Calculations on a (110)-oriented surface of InSb-I (9.4 Å film) with DFT (r2SCAN) yield an ionization potential of 4.79 eV. When it is measured, the ionisation energy is 4.77 eV (single crystal, (110) face, 300 K, p-type, 5e14 cm-3, photoelectric emission).
With PBE+D3(BJ), we obtain for a two-dimensional crystal of 1T-SnS2 (1 layer) a cleavage energy of 0.32 J/m².
With DFT-PBE, we obtain for a (100)-oriented surface of rutile VO2 (space group P42/mnm) (4.6 Å film) a computed band gap of 0.00 eV. Experiment gives bulk VO2 (monoclinic, P21/c) a band gap of 0.7 eV (low-temperature semiconducting phase).
With BLYP+D3(BJ), we obtain for a neutral interstitial H atom (H_i) in 3C-SiC (space group F-43m) (54-atom cell, Si-rich) (remark: doubtful: it includes the strain energy of another functional's geometry) a defect formation energy of 2.97 eV.
With SevenNet-l3i5 (machine-learned potential), we obtain for a neutral missing Si atom (v_Si) (site 1 of 2) in orthorhombic SnSi3O8 (space group Cmmm) (24-atom cell, from the pure elements) a defect formation energy of 12.90 eV.
With SCAN, we obtain for a (001)-oriented surface of r-TiAl2 (18.1 Å film) a density of states at the Fermi level of 0.357 states/eV per atom.
With PET-OMat-S+D3(BJ) (machine-learned potential), we obtain for neutral antisite Zn on the Si sublattice (Zn_Si) in chalcopyrite ZnSiAs2 (under -1% of biaxial strain in the (001) plane (on the ordered crystal's own axes), 32-atom cell, from the pure elements) a defect formation energy of 0.89 eV.
With WC, we obtain for a neutral missing Cd atom (v_Cd) in cubic CdTe (space group F-43m) (32-atom cell, Cd-rich) a defect formation energy of 2.34 eV.
With rev-vdW-DF2, we obtain for V substituting for Nb in Nb (space group Im-3m) (1 in 32) a density of states within about 0.4 eV of the Fermi level of 1.414 states/eV per atom.
With DFT-PBEsol, we obtain for a slab cut parallel to the (11-20) plane of AlN (about 11 Å thick, with Ga for the outermost Al) an electron affinity of 3.51 eV.
Calculations on a neutral missing N atom (v_N) (site 1 of 2) in hexagonal BN (space group P-6m2) (36-atom cell) with B3LYP yield a computed widest gap near the Fermi level of 2.998 eV, a computed gap between filled and empty levels of 1.085 eV, a net spin moment of the cell of 0.998 μB and a largest spin moment on one atom of 0.100 μB. In the lab, undoped BN (P-6m2) shows an optical gap of 6.04 eV (deep-UV cryogenic micro-photoluminescence of the exciton).
Calculations on TiO2-II (space group Pbcn) with PBE0 yield a computed smallest direct gap of 5.034 eV. In the lab, TiO2 (anatase, I41/amd) shows a smallest direct gap of 3.5 eV.
Calculations on W substituting for Mo (W_Mo) in trigonal NbMoN2 (space group P-3m1) (1 in 8) with LAK yield a density of states within about 0.4 eV of the Fermi level of 0.419 states/eV per atom.
With PBE+D3, we obtain for a (10-10)-oriented surface of rhombohedral InAlS3 (space group R-3) (7.3 Å film) an electron affinity of 4.96 eV.
Calculations on a (010)-oriented surface of monoclinic Be2CdZnTe3Se (space group Cm) (8.2 Å film) with DFT (LDA) yield an ionization potential of 5.73 eV.
With EAM (force field), we obtain for cubic Ta (space group Im-3m) a volume of 18.0 Å³ per atom. In the lab, it shows a volume of 18.06 Å³/atom (diffraction).